[DFT-r2SCAN] orthorhombic AlCo4Y (space group Cccm, no. 66): largest local moment = 1.89 Bohr magnetons, μ0M = 0.84 T, magnitude of the spin polarization at the Fermi level = 29 %, min(E_non-FM) − EFM = 77.8 meV per magnetic atom [experiment: AlCo4Y (alloy, P6/mmm): ordered moment = 1 μB (for Co, 2 K, powder neutron diffraction); AlCo4Y (alloy, P6/mmm): saturation moment per atom = 0.7 μB (4 K, magnetisation to 9 T)]
[DFT-r2SCAN] tetragonal InCdPd2Co2Sc2 (space group P4mm, no. 99): largest local moment = 1.48 Bohr magnetons, μ0M = 0.00 T, magnitude of the spin polarization at the Fermi level = 0.00 %, min(E_non-FM) − EFM = -26 meV per magnetic atom
[DFT-r2SCAN] tetragonal distrontium iridium tetroxide (Sr2IrO4) (space group I41/acd, no. 142) (remark: the magnetic order is undecided): largest local moment = 0.47 Bohr magnetons, μ0M = 0.12 T, magnitude of the spin polarization at the Fermi level = 81 %, min(E_non-FM) − EFM = 0.0 meV per magnetic atom [experiment: ordered moment = 0.3 μB (for Ir), saturation moment per atom = 0.0071 μB (polycrystal, 5 K, weak ferromagnet, moment at 70 kOe, vibrating sample magnetometer)]
[DFT-r2SCAN] Fe2VGe (space group Fm-3m): largest local moment = 1.81 Bohr magnetons, μ0M = 0.00 T, magnitude of the spin polarization at the Fermi level = 0.00 %
[r²SCAN+rVV10] RuWO6 (space group P2): largest local moment = 1.01 Bohr magnetons, μ0M = 0.00 T
[DFT-r2SCAN] orthorhombic Cr8B (space group Cmcm, no. 63): largest local moment = 2.44 Bohr magnetons, μ0M = 0.00 T, magnitude of the spin polarization at the Fermi level = 0.00 %, min(E_non-FM) − EFM = -216 meV per magnetic atom
[r²SCAN+rVV10] trigonal Nd2PdGeRu2O12 (space group P312, no. 149) (remark: 4f moments left out): largest local moment = 1.57 Bohr magnetons, μ0M = 0.00 T, min(E_non-FM) − EFM = -15 meV per magnetic atom
[DFT-r2SCAN] tetragonal ThCu2O4 (space group I41/a, no. 88): largest local moment = 0.60 Bohr magnetons, μ0M = 0.00 T, min(E_non-FM) − EFM = -14 meV per magnetic atom
[DFT-r2SCAN] monoclinic Sr6Ge (space group P21/c, no. 14) (remark: the magnetic order is undecided): largest local moment = 0.05 Bohr magnetons, μ0M = 0.02 T, magnitude of the spin polarization at the Fermi level = 14 %
[r²SCAN+U] monoclinic Mo12CoZn7Cd4O48 (space group C2, no. 5) (remark: the magnetic order is undecided): largest local moment = 2.50 Bohr magnetons, μ0M = 0.01 T, min(E_non-FM) − EFM = 0.0 meV per magnetic atom
[DFT-r2SCAN] LiCuMn3Se4 (space group P3m1): largest local moment = 4.25 Bohr magnetons, μ0M = 0.00 T, min(E_non-FM) − EFM = -123 meV per magnetic atom
[r²SCAN+U] monoclinic VLu2O5 (space group P21/m, no. 11): largest local moment = 0.73 Bohr magnetons, μ0M = 0.00 T, min(E_non-FM) − EFM = -8 meV per magnetic atom
[DFT-r2SCAN] tetragonal Fe4SrSi2P2 (space group P4/nmm, no. 129): largest local moment = 2.43 Bohr magnetons, μ0M = 0.00 T, magnitude of the spin polarization at the Fermi level = 0.00 %, min(E_non-FM) − EFM = -163 meV per magnetic atom
[DFT-r2SCAN] tetragonal Fe8S7Cl (space group P4mm, no. 99) (remark: the magnetic order is undecided): largest local moment = 3.02 Bohr magnetons, μ0M = 0.02 T, magnitude of the spin polarization at the Fermi level = 20 %
[r²SCAN+U] rhombohedral Ni3Mg3CuLiO8 (space group R-3m, no. 166): largest local moment = 1.70 Bohr magnetons, μ0M = 0.64 T, min(E_non-FM) − EFM = 1 meV per magnetic atom
[DFT-r2SCAN] cubic Ni2LuO4 (space group Fd-3m, no. 227): largest local moment = 1.33 Bohr magnetons, μ0M = 0.45 T, magnitude of the spin polarization at the Fermi level = 100 %, min(E_non-FM) − EFM = 16 meV per magnetic atom
[DFT-r2SCAN] orthorhombic Fe4LuSi2 (space group Cmmm, no. 65): largest local moment = 2.47 Bohr magnetons, μ0M = 1.05 T, magnitude of the spin polarization at the Fermi level = 45 %
[r²SCAN+U] tetragonal Mn2SiO6 (space group P42/mnm, no. 136): largest local moment = 2.52 Bohr magnetons, μ0M = 0.00 T, min(E_non-FM) − EFM = -29 meV per magnetic atom
[DFT-r2SCAN] Ca3FeO4 (space group Pmmm): largest local moment = 3.17 Bohr magnetons, μ0M = 0.00 T, min(E_non-FM) − EFM = -142 meV per magnetic atom
[r²SCAN+U] FeV(BO3)2 (space group R32): largest local moment = 4.05 Bohr magnetons, μ0M = 0.00 T, min(E_non-FM) − EFM = -62 meV per magnetic atom
[DFT-r2SCAN] LiNiN (space group Pmc21): largest local moment = 0.83 Bohr magnetons, μ0M = 0.00 T, min(E_non-FM) − EFM = -92.6 meV per magnetic atom
[r²SCANh] monoclinic Re4La2SrO12 (space group Pm, no. 6): largest local moment = 1.23 Bohr magnetons, μ0M = 0.00 T, min(E_non-FM) − EFM = -420 meV per magnetic atom
[DFT-r2SCAN] cubic GaIrMn6 (space group Fm-3m, no. 225) (remark: the magnetic order is undecided): largest local moment = 3.84 Bohr magnetons, μ0M = 0.66 T, magnitude of the spin polarization at the Fermi level = 4 %, min(E_non-FM) − EFM = -183 meV per magnetic atom
[DFT-r2SCAN] orthorhombic TaMnBaN3 (space group Pna21, no. 33): largest local moment = 3.68 Bohr magnetons, μ0M = 0.00 T, min(E_non-FM) − EFM = -117 meV per magnetic atom